Simulation summary

Task: estimate the PET-OMat-S (machine-learned potential) result for ZrN [#225] (in the unit cell of NbN).
Answer: VRH shear modulus G 162.8 GPa, aggregate Young's modulus Y (VRH) 425.9 GPa, second-order elastic constant C11 766.6 GPa, second-order elastic constant C12 170.6 GPa, second-order elastic constant C44 106.0 GPa and ν_H 0.308
In experiments on unstrained ZrN (Fm-3m), the shear modulus is 160 GPa, the C12 is 88 GPa (295 K, neutron scattering) and the Poisson's ratio is 0.25. In experiments on unstrained ZrN (cubic, Fm-3m), the Young's modulus is 500 GPa. In experiments on unstrained ZrN (rock salt, Fm-3m), the C11 is 471 GPa and the C44 is 138 GPa.

Q: What does PET-OMat-S (machine-learned potential) give for MgMo4Al [C2/m]?
A: The VRH shear modulus G is 61.47 GPa, the aggregate Young's modulus Y (VRH) is 161.4 GPa, the ν_H is 0.313, the polycrystalline longitudinal sound velocity is 5.521 km s⁻¹, the speed of sound (shear waves, polycrystal) is 2.881 km s⁻¹ and the Debye temperature from elastic constants is 378.8 K.